GeSiW in P4/mmm, tetragonal
functional: DFT (PBEsol)
atomic volume: 14.2 Å³ per atom

hcp rhodium
functional: TPSS
atomic volume: 13.9 Å³ per atom
measured: Rh (Fm-3m): volume 13.75 Å³/atom (diffraction)

CdNaP in P63mc, hexagonal
functional: PBE+D3(BJ)
atomic volume: 24.3 Å³ per atom

CoNb in Pm-3m, cubic
functional: DFT (PBE)
atomic volume: 14.7 Å³ per atom

LiOsO3 in R-3c, -1.5% biaxial strain in the (0001) plane
functional: LAK
atomic volume: 10.0 Å³ per atom

AsClCuIn in I212121, orthorhombic, ε_biax = +1% in the (100) plane
functional: DFT-LDA
atomic volume: 23.6 Å³ per atom

AlGaInSb3 in Cm, monoclinic
functional: PET-MAD-S 1.6 (machine-learned potential)
atomic volume: 31.1 Å³ per atom

Ba2NiWO6 in Fm-3m
functional: MS2
atomic volume: 13.1 Å³ per atom
measured: volume 13.12 Å³/atom (diffraction)

ordered Hg0.5Cd0.5Te in R-3m, rhombohedral
functional: DFT-LDA
atomic volume: 26.7 Å³ per atom

CaO6PbZr2 in P4/mmm, tetragonal
functional: MACE-MPA-0 (machine-learned potential)
atomic volume: 14.6 Å³ per atom

AuCu2Ni6Sn3 in Immm, orthorhombic, ε_biax = -2% in the (100) plane
functional: DFT (PBEsol)
atomic volume: 13.1 Å³ per atom

GeSc2SeTe3 in Imm2, orthorhombic, ε_biax = -0.75% in the (100) plane
functional: DFT (PBEsol)
atomic volume: 26.4 Å³ per atom

O8PbSiSn2 in P2, monoclinic
functional: DFT (PBEsol)
atomic volume: 11.2 Å³ per atom

Sb4Si3 in P63/m, hexagonal
functional: PET-OMAD-S (machine-learned potential)
atomic volume: 31.2 Å³ per atom

dyscrasite (Ag3Sb) in Pmm2, orthorhombic, -0.8% uniaxial deformation along [100]
functional: DFT (PBEsol)
atomic volume: 18.8 Å³ per atom
measured: unstrained Ag3Sb (Pmm2): volume 18.69 Å³/atom (diffraction)

BMgNi in P6222, hexagonal
functional: DFT (PBE)
atomic volume: 11.3 Å³ per atom

ordered In0.75Ga0.25Sb in P-43m, cubic
functional: SevenNet-0 (machine-learned potential)
atomic volume: 34.9 Å³ per atom

CsF6InPb2 in R3, rhombohedral
functional: DFT (PBE)
atomic volume: 22.6 Å³ per atom

2H-CuAlO2 in P63/mmc
functional: rigid-ion Morse (force field)
atomic volume: 9.8 Å³ per atom
measured: volume 9.99 Å³/atom (diffraction)

AlC2Zr3 MAX phase in P63/mmc, hexagonal
functional: MACE-MPA-0 (machine-learned potential)
atomic volume: 16.0 Å³ per atom

H2HgO4Sn in Pmc21, orthorhombic, ε_biax = +2% in the (001) plane
functional: SevenNet-0 (machine-learned potential)
atomic volume: 11.7 Å³ per atom

N3Ti2Zr in P2/m, monoclinic, -1.2% uniaxial deformation along [010]
functional: DFT (PBEsol)
atomic volume: 10.2 Å³ per atom

2H-gallium arsenide
functional: PET-OMat-S (machine-learned potential)
atomic volume: 23.8 Å³ per atom
measured: GaAs (F-43m): volume 22.59 Å³/atom (diffraction)

B2N3Sb in P63/mcm, hexagonal
functional: rev-vdW-DF2
atomic volume: 10.8 Å³ per atom